DFT results

formula & symmetry & system & functional & remark & result & measured \\
\hline
CuRhO(AsO4) & C2/c & - & a study of an altermagnet's splitting in HSE06 (with r2SCAN's k-mesh correction) & - & average altermagnetic spin splitting (HSE06) 0.028 eV & - \\
Ca3Rh8B6 & Fmmm & - & GGA-PBE & - & formation energy -0.63 eV/atom & - \\
KNaMg2F6 & Fm-3m & - & HSE06 hybrid DFT & - & formation energy -3.37 eV/atom & - \\
Cu7O8 & Cmmm & - & r2SCAN meta-GGA & - & density 5.63 g/cm3; E_coh 4.01 eV/atom; density of states at the Fermi energy 0.251 per eV per atom & - \\
post-perovskite MgGeO3 & - & - & r2SCAN meta-GGA & - & V/N 9.1 Å^3/atom & MgGeO3 (C2/c): volume = 10.88 Å³/atom (293 K, diffraction) \\
KCr3Se3 & P6_3/m & - & GGA-PBE & - & density 4.78 g/cm3; energy above the convex hull of competing phases -53 meV/atom; E_coh 3.68 eV/atom; density of states at the Fermi energy 0.15 per eV per atom & - \\
double perovskite Ca2CrMoO6 & - & - & r2SCAN+U & - & largest altermagnetic band splitting 0.08 eV; average AM spin splitting 0.018 eV; energy of the lowest non-altermagnetic order relative to the lowest altermagnetic order 7.3 meV per magnetic atom & - \\
chalcopyrite CuGaTe2 & - & temperature: 300, doping: 20 & r2SCAN meta-GGA & - & conductivity effective mass at an electron concentration of 10²⁰ cm⁻³ and 300 K 0.28 m_0; n-type Fermi surface complexity factor N_v*K* at 10²⁰ cm⁻³ and 300 K 4.3; peak thermoelectric power factor (PF) for electrons along the most favorable axis at 300 K with a constant relaxation time of 10 fs 9.3 μW/(cm K²); transport effective mass of holes for p = 10²⁰ cm⁻³ at 300 K 0.47 m_0; Fermi surface complexity factor at 300 K for a hole concentration of 10²⁰ cm⁻³ 1.7; doping-optimized p-type power factor along the most favorable axis at 300 K for a 10 fs scattering time 5.0 μW/(cm K²) & - \\
Ba3Ho4O9 & R32 & - & GGA-PBE & 4f levels left out & calculated E_g 3.37 eV & - \\
CuAsF5 & P21 & - & r2SCAN meta-GGA & - & V/N 14.3 Å^3/atom & - \\
RhAs2 & P2_1/c & - & HSE06 hybrid DFT & - & calculated E_g 0.73 eV & optical gap = 1.15 eV (powder, 298 K, diffuse reflectance) \\
defect chalcopyrite HgIn2Te4 & I-4 & - & DD-RSH-CAM with spin-orbit coupling & - & calculated E_g 1.28 eV & band gap = 0.86 eV (defect chalcopyrite (uncertain), 298 K) \\